- Sn3SiO8 (R-3): HSE06@PBE computed minimum direct band gap 2.605 eV
- Al2AgNi (R3m), (0001)-plane biaxial strain: -1.5%: PW91 N(E) within ~0.2 eV of E_F 0.471 states/eV per atom, Fermi velocity averaged over the Fermi surface 5.290 10⁵ m/s, mean in-plane stress σ_∥ (positive = tensile) -3.307 GPa
- NaCdO2 (P4/mmm): MACE-MPA-0 (machine-learned potential) cell volume per atom 13.0 Å^3/atom
- PbSnTa2S4 (P-6m2): DFT (PBEsol) computed bandgap energy 0.00 eV
- GaSc5N6 (P4/mmm), (001)-plane biaxial strain: -1%: DFT (PBEsol) out-of-plane strain normal to (001) 0.614 %
- Ag3CsO2 (P-3m1): DFT (PBE) computed minimum direct band gap 1.476 eV
- SnZrS4, 2D form, same cell size and shape as TiSnS4: DFT (PBE) workfunction 6.15 eV
- WMoO5 (I4mm): DFT (PBEsol) crystal density 4.847 g/cc, mean nearest-neighbour distance 1.869 angstrom, lattice constant a 5.226 angstrom, unit-cell edge length c 9.025 angstrom, average nearest-neighbor distance at the 5-coordinate Mo site 1.888 angstrom
- RuCo2 (P-3m1), on the lattice of RuIr2: DFT (PBE) mean nearest-neighbour distance 2.675 angstrom, average nearest-neighbor distance at the 12-coordinate Co site 2.711 angstrom
- Cr5SrBa4O14 (P-3m1): r2SCAN meta-GGA net magnetic moment μ 0.00 μB/atom
- Al3SbAs2 (P3m1), +2.25% [11-20]/[1-100] shear strain: DFT (PBE) (remark: without LO-TO splitting) highest-frequency Γ mode without LO–TO splitting 358 cm^-1
- Bi5SbTe6 (P3m1): PET-MAD-S 1.6+D3(BJ) (machine-learned potential) modulus of rigidity (Hill average) 15.89 GPa, Hill-averaged Young's modulus 40.63 GPa, single-crystal elastic constant C11 60.39 GPa, single-crystal elastic constant C12 19.49 GPa, single-crystal elastic constant C13 22.61 GPa, single-crystal elastic constant C33 33.95 GPa
- Mo2W5 (Fmmm), (001)-plane biaxial strain: +1.5%: EAM (force field) cell volume per atom 16.1 Å^3/atom
- CeRu2Si2 (I4/mmm), -1% biaxial strain in the (100) plane: DFT (PBE) N(E) within ~0.2 eV of E_F 1.058 states/eV per atom, max. atomic spin moment m_s 0.000 Bohr magnetons
- Sn8Se7Te (C2/m), on the lattice of Ge8Se7Te: rev-vdW-DF2 computed bandgap energy 0.00 eV
- Cs2YAgCl6 (Fm-3m), +1% biaxial strain in the (001) plane: DFT (PBEsol) crystal density 3.764 g/cc, mean nearest-neighbour distance 2.837 angstrom, shortest center-to-vertex distance in the Cl coordination polyhedron 2.604 angstrom, first-shell Cl bond distance (max.) 2.722 angstrom, out-of-plane strain normal to (001) -0.967 %
- galena (lead sulphide): MS2 modulus of rigidity (Hill average) 32.02 GPa, Hill-averaged Young's modulus 81.42 GPa, single-crystal elastic constant C11 144.7 GPa, single-crystal elastic constant C12 16.68 GPa, single-crystal elastic constant C44 19.34 GPa, VRH Poisson's ratio 0.271; vs measured: shear modulus 31.9 GPa (galena, 298 K, isotropic average), Young's modulus 70.2 GPa (300 K, from measured sound speeds, ultrasonic pulse-echo), C11 127 GPa (galena, single crystal, 298 K), C12 28.9 GPa (galena, 298 K), C44 23 GPa (300 K), Poisson's ratio 0.27 (cubic, polycrystal, 293 K)
- scheelite-type silver pertechnetate, uniaxial [001] strain of +2%: DFT (PBE) (remark: doubtful) m_e* 1.05 m₀
- Mn2Sr2O5 (Pbam), (010)-plane biaxial strain: +0.75%: DFT (PBEsol) (remark: not the ground state) net magnetic moment μ 0.89 μB/atom
- Na2O (Fm-3m), +4.5% shear strain between [001] and [110]: HSE06@PBE computed minimum direct band gap 3.465 eV
- SnGe (P63/mmc): r2SCAN meta-GGA longitudinal acoustic velocity (polycrystalline average) 3.626 km/s, polycrystalline transverse sound velocity 1.777 km/s, θ_D from the mean sound velocity 206.0 K
- Al3Ga2ScN6 (P3m1): PET-OMAD-S (machine-learned potential) modulus of rigidity (Hill average) 82.12 GPa, Hill-averaged Young's modulus 213.9 GPa, single-crystal elastic constant C11 318.1 GPa, single-crystal elastic constant C12 125.3 GPa, single-crystal elastic constant C13 103.6 GPa, single-crystal elastic constant C33 321.7 GPa
- GeSe (germanium monoselenide) (P63/mmc): SCAN (remark: doubtful: it includes the strain energy of another functional's geometry) energy relative to the rock-salt phase 79.68 meV per atom
- Ni3Cu9La2As7 (P-6): DFT (PBE) max. atomic spin moment m_s 0.000 Bohr magnetons